zinc-blende GaP in F-43m, (110) surface, 3.8 Å film; HSE06@PBE; theoretical smallest direct gap 2.835 eV [measured: bulk GaP (F-43m): smallest direct gap 2.8 eV]
S3 Sb4 Te3 in Cm; HSE06@PBE; theoretical smallest direct gap 0.549 eV
CsRbH2 in R-3m; PW91; theoretical smallest direct gap 2.575 eV
Hf1 O4 Sn1 in P-421m; HSE06@PBE; theoretical smallest direct gap 4.062 eV
Cd1 Se1 Te1 Zn1 in R3m; HSE06@PBE; theoretical smallest direct gap 1.349 eV
C40 chromium disilicide; DFT (PBEsol); theoretical smallest direct gap 0.527 eV [measured: smallest direct gap 0.67 eV (optical absorption)]
GaAl2PAs2 in P3m1, (11-20) surface, 4.0 Å film; HSE06@PBE; theoretical smallest direct gap 2.749 eV
Mg1 O4 Zn3 (11-20) surface in R3m, thickness t = 6.4 Å; HSEsol; theoretical smallest direct gap 3.282 eV [measured: Mg1 O4 Zn3 (alloy, P63mc): band gap 3.83 eV (film, optical absorption)]
Cd3 Se4 Zn1 in I-42m, 2D slab, thickness of 5 layers; HSE06@PBE; theoretical smallest direct gap 1.658 eV
hafnium titanate (001) surface in P21, thickness t = 5.0 Å; DFT (PBE); theoretical smallest direct gap 2.826 eV
Mo1 Te4 W1 in Pmma; DFT (PBE); theoretical smallest direct gap 0.819 eV
vacancy-ordered double perovskite cesium hexachlorostannate; HSE06@PBE; theoretical smallest direct gap 3.966 eV [measured: optical gap 4.39 eV (powder, UV-vis absorption edge)]